First-principles data

crystal	symmetry	case	expt.	method	result
Ba(BrO3)2 (barium bromate)	C2/c, monoclinic	-	volume 17.99 Å³/atom (diffraction)	r²SCAN	cell volume per atom 18 Å3/atom
K10Cd4Si4S17	R3c, rhombohedral	-	-	r2SCAN+rVV10	net magnetic moment μ 0.0 μ_B/atom
Li2Ti2CoIrSi2	I-42d, tetragonal	temperature: 900, bands: hse06, carriers: holes, doping: 19	-	strained cells' stresses (r2SCAN)	longitudinal (P-wave) modulus fed into AMSET 315 GPa
argutite (germania)	-	temperature: 300	GeO2 (P42/mnm): thermal conductivity 52.9 W/(m K) (film, 1100 nm, along c, 300 K, time-domain thermoreflectance)	HSE	c-axis lattice thermal conductivity at 300 K from the Boltzmann transport equation with HSE06 62.85 W m-1 K-1; relative increase in HSE06 κph at T = 300 K with all elements monoisotopic 5.3 %
CsAlSn4Ge	Fdd2, orthorhombic	-	-	HSE	calculated bandgap energy 0.0 eV
SrAgTeF	P4/nmm, tetragonal	-	-	r²SCAN	compression modulus 52 GPa
CaSb2Te4	R-3m, rhombohedral	-	-	HSE	calculated bandgap energy 0.9 eV
Mo8O15N	P-1	-	-	r²SCAN	ρ 6.44 g/cm3; energy above the lowest-energy combination of other phases 15 meV per atom; cohesive energy Ec 5.84 eV per atom; total density of states (TDOS) at EF 0.29 per eV per atom